Computed values

Q: What does GFN1-xTB (tight binding) give for 2H-WS2 (P63/mmc)?
A: The minimum optical phonon frequency ω_min at the Γ point (imaginary modes negative) is 23.59 cm-1.

Task: estimate the revPBE result for scandium aluminate (R32) (under 4 GPa) (remark: doubtful).
Answer: CBM effective mass 1.94 m₀

Q: What does PBE give for S4SnV (P-3m1)?
A: The total magnetic moment per atom is 0.2 μB/atom.

Task: estimate the AM05 result for Ca2Ru2N3F3 (Fmm2).
Answer: D(E) averaged from about 0.2 eV below to about 0.2 eV above EF 0.189 states/eV per atom

Task: estimate the PET-OMat-S (machine-learned potential) result for Al2FeNi2Zn (Pm) (+2% uniaxial deformation along [001], cell otherwise fixed).
Answer: total energy per atom referenced to zero strain 3.858 meV/atom and uniaxial normal stress (compression negative) 5.074 GPa

Task: estimate the PBEsol result for Au4In7Sb (Amm2) (under 1 GPa).
Answer: lattice parameter a 4.622 Å, b-axis length 9.263 Å, c-axis length 13.02 Å, mass per unit volume 10.21 g/cm3, nearest-neighbor distance averaged over all atoms 2.810 Å and shortest Sb–X distance (X in the first shell) 2.836 Å

Task: estimate the optB86b-vdW result for Al2FeRu (P4/mmm) (under 2 GPa) (remark: doubtful).
Answer: total magnetic moment per atom 0.2 μB/atom

Task: estimate the PBEsol result for Ge3Si4Sn3 (Imm2).
Answer: D(E) averaged from about 0.2 eV below to about 0.2 eV above EF 0.069 states/eV per atom

Task: estimate the r2SCAN result for LuPt2Si2 (I4/mmm).
Answer: cell volume per atom 17 Å^3/atom
Experimentally, it has a volume of 16.67 Å³/atom (diffraction).

Q: What does PBE give for C2ScTa (R-3m) (+1.6% biaxial strain parallel to (0001))?
A: The calculated E_gap is 0.0 eV.

Task: estimate the AM05 result for Ag2GePbTe4 (Ama2) (ε_biax = -2.4% in the (001) plane, all other strains zero) (remark: doubtful: the gap is so narrow that the bands may be inverted).
Answer: reciprocal of the direction-averaged inverse hole effective mass 0.210 m₀

Task: estimate the PBEsol result for AuIn2Sb2 (P-1) (+0.75% biaxial strain parallel to (001)).
Answer: longest In–X distance (X = first-shell neighbor) 3.693 Å and strain perpendicular to the (001) plane -0.588 %

Task: estimate the PBEsol result for Ge6SeTe5 (Cm) (-2% biaxial strain parallel to (001)) (remark: doubtful: the gap is so narrow that the bands may be inverted).
Answer: CBM effective mass 0.16 m₀

Q: What does PBE+D3(BJ) give for HfSSe3Zr (P3m1)?
A: The minimum optical phonon frequency ω_min at the Γ point (imaginary modes negative) is 27.21 cm-1.

Q: What does GFN1-xTB (tight binding) give for Si3CGe2 (P3m1)?
A: The cell volume per atom is 19 Å^3/atom.

Q: What does MACE-MPA-0 (machine-learned potential) give for Al3AsP2 (P3m1)?
A: The Hill shear modulus is 41.08 GPa, the Young's modulus E in the Hill approximation is 107.4 GPa, the C11 is 157.2 GPa, the C12 is 64.90 GPa, the C13 is 55.10 GPa and the C33 is 169.1 GPa.

Q: What does PBE+D3(BJ) give for Mo3ReS8 (P-6m2) (-3% biaxial strain parallel to (0001))?
A: The lattice parameter a is 3.053 Å, the c-axis length is 24.47 Å, the mass per unit volume is 6.142 g/cm3, the nearest-neighbor distance averaged over all atoms is 2.387 Å, the shortest Mo–X distance (X in the first shell) is 2.381 Å and the longest Mo–X distance (X = first-shell neighbor) is 2.382 Å.

Task: estimate the PBEsol result for CoCu3 (Pmmm) (ε_biax = +3% in the (001) plane, all other strains zero) (remark: doubtful).
Answer: total energy per atom referenced to zero strain 23.59 meV/atom

Task: estimate the LAK result for TaVCN (R3m).
Answer: D(E) averaged from about 0.2 eV below to about 0.2 eV above EF 0.429 states/eV per atom and average Fermi velocity 4.589 10⁵ m/s

Q: What does PBE give for InO6RbZr2 (I-42m) (under 6 GPa)?
A: The minimum optical phonon frequency ω_min at the Γ point (imaginary modes negative) is -148.6 cm-1.

Q: What does rev-vdW-DF2 give for GeO4Ti (P2_1/c)?
A: The cell volume per atom is 10 Å^3/atom.

Q: What does GW (G0W0@PBE) give for tin dioxide (P3_221)?
A: The calculated E_gap is 3.4 eV.
As measured, SnO2 (rutile, P42/mnm) has a band gap of 3.7 eV.

Task: estimate the PBEsol result for PSe3Si (P2_1/c).
Answer: reciprocal of the direction-averaged inverse hole effective mass 1.424 m₀

Q: What does r2SCAN give for MgO2Zn (P4mm)?
A: The calculated E_gap is 2.6 eV.
Experiment gives MgO2Zn (alloy, P63mc) a band gap of 4.5 eV (film).

Q: What does PBE give for AlN (Fm-3m) (-4.5% biaxial strain in the (110) plane) (remark: without LO-TO splitting)?
A: The highest optical phonon frequency at Γ is 630 cm-1.
When AlN (F-43m) is measured, the highest zone-centre phonon is 646 cm⁻¹ (film, infrared spectroscopic ellipsometry).

Task: estimate the SevenNet-0+D3(BJ) (machine-learned potential) result for BaMgO7Se2 (Ama2).
Answer: cell volume per atom 13 Å^3/atom

Q: What does PBE give for shandite Co3InS2Sn (+1.5% [11-20]/[0001] shear strain)?
A: The nearest-neighbor distance averaged over all atoms is 2.313 Å, the shortest S–X distance (X in the first shell) is 2.161 Å and the longest S–X distance (X = first-shell neighbor) is 2.170 Å.

Task: estimate the PBE result for Sn3SiO8 (R-3).
Answer: lattice parameter a 6.977 Å, c-axis length 8.916 Å, mass per unit volume 6.789 g/cm3, nearest-neighbor distance averaged over all atoms 1.922 Å, shortest Si–X distance (X in the first shell) 1.849 Å and longest Si–X distance (X = first-shell neighbor) 1.849 Å

Q: What does HSE06@PBE give for a sheet of In2Ga4Se3S3 (+6% uniaxial strain along a shortest lattice vector, other dimensions held) (remark: doubtful)?
A: The EA is 4.2 eV.

Q: What does PBEsol give for Sr2PbTiO6 (P4mm)?
A: The lattice parameter a is 3.929 Å, the c-axis length is 9.107 Å, the mass per unit volume is 6.218 g/cm3, the nearest-neighbor distance averaged over all atoms is 2.094 Å, the shortest O–X distance (X in the first shell) is 1.746 Å and the longest O–X distance (X = first-shell neighbor) is 2.102 Å.

Q: What does GFN1-xTB (tight binding) give for an isolated sheet of MoS4W (+1.5% in-plane uniaxial strain perpendicular to the shortest lattice vector, other dimensions fixed)?
A: The total energy per atom referenced to zero strain is 2.042 meV/atom and the uniaxial stress as force per unit width (positive for tension) is 1.410 N/m.

Q: What does LDA give for SiSn7 (P-43m) (remark: doubtful)?
A: The D(E) averaged from about 0.2 eV below to about 0.2 eV above EF is 0.048 states/eV per atom.